Calculated properties

Crystal, Symmetry, Case, Theory, Remark, Result, experiment
Co5Mn3, "Pmm2, orthorhombic", "+4.5% biaxial strain in the (001) plane, other dimensions held", r²SCAN, -, net spin moment 2.3 μB per atom, -
Mg3Fe2Ce, "P6/mmm, hexagonal", on the lattice of CeFe2Al3, r2SCAN+SOC, doubtful, "near-Fermi-level density of states (DOS, window half-width ≈ 0.4 eV) 1.332 states/eV per atom; maximum local spin moment 2.508 μ_B; maximum absolute site-resolved orbital moment m_orb 0.214 μ_B", -
Al3Cu2NiHfSc2, "Amm2, orthorhombic", -, r²SCAN, -, average volume per atom 16 Å³/atom, -
CuK4P2, "R-3m, rhombohedral", -, PET-OMat-S (machine-learned potential), -, average volume per atom 34 Å³/atom, -
Al3Au4La, "P4/mmm, tetragonal", -, GGA-PBEsol, -, average volume per atom 20 Å³/atom, -
Fe4PdCo2, "I4mm, tetragonal", -, MACE-MPA-0 (machine-learned potential), -, ΔE_f 0.0 eV atom⁻¹, -
Bi2Ba5OSe, "P4/mmm, tetragonal", on the lattice of Ba5Bi2OTe, GGA-PBEsol, -, hole conductivity effective mass (directional harmonic mean) 0.170 mₑ; Voigt–Reuss–Hill shear modulus 19.45 GPa; polycrystalline Young's modulus (Hill) 48.23 GPa; elastic tensor component C11 62.49 GPa; elastic tensor component C12 16.48 GPa, -
HfPbS3, "Pnma, orthorhombic", -, GGA-PBEsol, -, average volume per atom 22 Å³/atom, volume = 23.40 Å³/atom (diffraction)
Y5NiTe4, I4/m, -, PBEsol+DMFT, -, largest persistent d-electron local moment in the paramagnet 0.026 μ_B; largest equal-time local magnetic moment of any d shell 1.033 μ_B; m*/m_band 1.016, -
Cu4Ni3Mo, "P-4m2, tetragonal", -, LDA, -, Debye temperature from elastic constants 372.6 K, -
ordered In0.6Al0.4N, "C2/m, monoclinic", -, evGW@r2SCAN, -, computed minimum direct band gap 2.688 eV, "In0.6Al0.4N (alloy, P63mc): optical gap = 2.3 eV (film, 298 K, apparent gap, high residual carrier concentration, optical transmittance)"
Mn3Co, P-4m2, -, MACE-MPA-0 (machine-learned potential), -, ΔE_f -0.1 eV atom⁻¹, -
Sc3N, "R-3c, rhombohedral", -, vdW-DF3-opt2, -, "near-Fermi-level density of states (DOS, window half-width ≈ 0.2 eV) 1.342 states/eV per atom", -
In6S7, P21/m, -, r²SCAN, -, average volume per atom 23 Å³/atom, volume = 22.86 Å³/atom (diffraction)
monoclinic TaBiBa2O6, -, -, MACE-MPA-0 (machine-learned potential), -, average volume per atom 16 Å³/atom, -
Al3Rh3PtCo, "P4mm, tetragonal", -, MACE-MPA-0 (machine-learned potential), without LO-TO splitting, highest Γ-point phonon frequency 346 cm^-1, -